| formula | symmetry | system | theory | remark | result | experimental value |
|---|---|---|---|---|---|---|
| Ni1 Sb1 Tb1 | F$\bar{4}$3m | - | DFT-PBEsol | - | largest spin moment on one atom 5.922 μB | - |
| Sc2Ni5B4 | Pbam | - | DFT-PBE | - | energy of formation -0.36 eV per atom | - |
| rocksalt titanium(III) nitride | - | under biaxial strain of -1.5% in the (001) plane | AM05 | without LO-TO splitting | top optical phonon 581 cm⁻¹ | - |
| platinum disulphide (PtS$_{2}$) | Pa$\bar{3}$ | - | r²SCAN+D3(BJ) | - | density of states within about 0.4 eV of the Fermi level 0.629 states/eV per atom; shear modulus (Hill average) 54.45 GPa; Young's modulus (Hill average) 146.0 GPa; energy relative to the octahedral (1T) structure 268.8 meV/atom; Poisson's ratio (Hill average) 0.341; longitudinal speed of sound in a polycrystal 5.101 km/s | - |
| Co1 Ni1 Pt2 Si4 | Pm | - | DFT-PBEsol | - | density of states within about 0.2 eV of the Fermi level 0.303 states/eV per atom | - |
| Cd2 H1 P1 | P$\bar{6}$m2 | P = 6 GPa | hybrid DFT (HSE06) | - | calculated smallest direct gap 1.763 eV | - |
| Ta | Fm-3m | - | WC | - | volume 18.3 Å³ per atom | Ta (P-421m): volume = 18.34 Å³/atom (diffraction) |
| Fe3 Mn2 Ni3 Pt4 | Amm2 | - | MACE-MPA-0 (machine-learned potential) | - | energy of formation -0.15 eV per atom | - |
| ordered Sn$_{0.5}$Si$_{0.25}$Ge$_{0.25}$O$_{2}$ | Cmmm | - | rigid-ion Morse (force field) | - | bulk modulus 254 GPa | - |
| ordered ZnS$_{0.5}$Te$_{0.5}$ | P$\bar{4}$m2 | under biaxial strain of -2.25% in the (110) plane | DFT (LDA) | - | mean electron mass 0.10 electron masses | - |
| C2 Si1 Ti1 | R3m | -0.8% [11$\bar{2}$0] uniaxial strain | DFT-PBEsol | - | volume 11.5 Å³ per atom | - |
| ordered Mo$_{0.5}$W$_{0.5}$Te$_{2}$ | C2/m | - | rVV10 | doubtful | mean electron mass 0.53 electron masses | - |
| cubic LaAlO3 | Pm-3m | - | DFT-PBEsol | - | calculated band gap 3.47 eV | LaAlO3 (perovskite): band gap = 5.6 eV (d-state bandgap) |
| aluminum orthoniobate (AlNbO$_{4}$) | P$\bar{4}$m2 | - | DFT-PBEsol | doubtful | hole mass (harmonic mean over directions) 1.061 m_e | - |
| ordered Ta$_{0.5}$Nb$_{0.5}$N | P321 | - | DFT (r2SCAN) | - | density of states within about 0.4 eV of the Fermi level 0.102 states/eV per atom | - |
| t-tellurium | - | - | PBE+rVV10L | without LO-TO splitting | top optical phonon 126 cm⁻¹ | highest zone-centre phonon = 140 cm⁻¹ (trigonal, 300 K, Raman scattering) |
| La2 Ni1 O7 Tm2 | C2/m | - | PBE+U | - | lattice constant a 13.08 Å; lattice constant b 3.857 Å; lattice constant c 9.242 Å; β of the conventional cell 134.0 ° | - |
| WMoSe4 | P-6m2 | -2.25% uniaxial strain along [0001] | TASK | - | calculated band gap 0.95 eV | Mo0.5W0.5Se2 (monolayer, P63/mmc): optical gap = 1.65 eV (monolayer, 12 K, photoluminescence) |
| Ga2TeSe | - | sheet | DFT (r2SCAN) | - | hole mass (harmonic mean over directions) 0.207 m_e; mean in-plane Young's modulus of the sheet 70.79 N/m | - |
| Sb4AlP2As3 | I-4m2 | - | DFT (r2SCAN) | - | volume 28.1 Å³ per atom | - |
| iron palladium (FePd) | P6$_{3}$/mmc | - | PET-OMat-S (machine-learned potential) | - | volume 13.9 Å³ per atom | - |
| NbTi5O12 | C2/m | -2.4% biaxial strain in the (001) plane, other dimensions held | GFN1-xTB (tight binding) | doubtful: the average over energy may be far from the value at the Fermi level itself, and can even change the other way | density of states within about 0.4 eV of the Fermi level 0.300 states/eV per atom | - |
| 8H-carborundum | - | initial space group P63mc | DFT-PBE | - | calculated smallest direct gap 2.861 eV | SiC (3C, F-43m): smallest direct gap = 6.0 eV (298 K) |
| A15 Cr$_{3}$Ge | - | -2% [110] uniaxial strain | PET-OMAD-S (machine-learned potential) | - | volume 11.5 Å³ per atom | - |
| strontium cerium oxide (SrCeO$_{3}$) | P3m1 | under biaxial strain of -3% in the (0001) plane | PBEsol0 | - | calculated band gap 4.38 eV | - |
| Cr1 Mo1 N4 W2 | P3m1 | under biaxial strain of -1% in the (10$\bar{1}$0) plane | DFT-PBE | doubtful | density of states within about 0.2 eV of the Fermi level 0.467 states/eV per atom; energy relative to the unstrained cell 4.871 meV/atom; mean in-plane stress, positive in tension -7.747 GPa | - |
| Co1 Ge1 Pt1 Si1 | Pm | - | AM05 | doubtful: it includes the strain energy of another functional's geometry | energy of formation -0.58 eV per atom | - |
| Sc1 Ta1 V1 Zr1 | Pmm2 | +2.25% biaxial strain parallel to (001), zero out-of-plane strain | PW91 | - | density of states within about 0.2 eV of the Fermi level 1.132 states/eV per atom; mean Fermi velocity 2.984 10⁵ m/s | - |
| hafnium monosilicide (HfSi) | Cmmm | same cell size and shape as TiSi | DFT-PBE | - | mean distance to the nearest neighbour 2.632 Å; mean distance from the Hf site to its 12 nearest neighbours 2.753 Å | - |
| half-Heusler HfPtGe | F-43m | - | PW91 | without LO-TO splitting | top optical phonon 176 cm⁻¹ | - |
| Ba2 Co1 O6 Ru1 | P3m1 | - | DFT (r2SCAN) | - | largest spin moment on one atom 2.890 μB | - |
| ordered In$_{0.5}$Al$_{0.5}$P | P$\bar{4}$m2 | -0.5% [110] uniaxial strain | DFT-PBE | - | calculated band gap 1.57 eV | In0.5Al0.5P (alloy, F-43m): smallest direct gap = 2.69 eV (film, 5 K) |